{"compound": "monoclinic HfNb2C2 (11-1)", "space_group": "#15", "method": "r2SCAN meta-GGA", "vacuum work function [eV]": 3.29}
{"compound": "orthorhombic TaVMo (121)", "space_group": "#74", "method": "r2SCAN meta-GGA", "vacuum work function [eV]": 4.12}
{"compound": "Tb2W2C3", "space_group": "C2/m", "system": "(10-1) surface", "method": "r2SCAN meta-GGA", "vacuum work function [eV]": 4.16}
{"compound": "rock-salt manganese mononitride (110)", "space_group": "#225", "method": "r2SCAN meta-GGA", "vacuum work function [eV]": 3.86}
{"compound": "cubic CoSeS (210)", "space_group": "#198", "method": "r2SCAN meta-GGA", "vacuum work function [eV]": 5.27}
{"compound": "tetragonal Fe3Pt4Al (112)", "space_group": "#123", "method": "r2SCAN meta-GGA", "vacuum work function [eV]": 4.81}
{"compound": "orthorhombic LiLaNi (102)", "space_group": "#62", "system": "spin polarization neglected", "method": "r2SCAN meta-GGA", "vacuum work function [eV]": 2.69}
{"compound": "post-perovskite calcium iridate (010)", "method": "r2SCAN meta-GGA", "vacuum work function [eV]": 1.21}
{"compound": "fcc rhodium (100)", "method": "r2SCAN meta-GGA", "vacuum work function [eV]": 5.10, "experiment": "work function 5.3 eV (single crystal, (100) face, recommended value from a review of measurements)"}
{"compound": "tetragonal TaCo2Al5 (116)", "space_group": "#139", "system": "spin polarization neglected", "method": "r2SCAN meta-GGA", "vacuum work function [eV]": 4.40}
{"compound": "tetragonal LaPd2GeSb (101)", "space_group": "#129", "method": "r2SCAN meta-GGA", "vacuum work function [eV]": 3.34}
{"compound": "trigonal GeSiTe3 (0001)", "space_group": "#162", "method": "r²SCAN+rVV10", "vacuum work function [eV]": 5.10}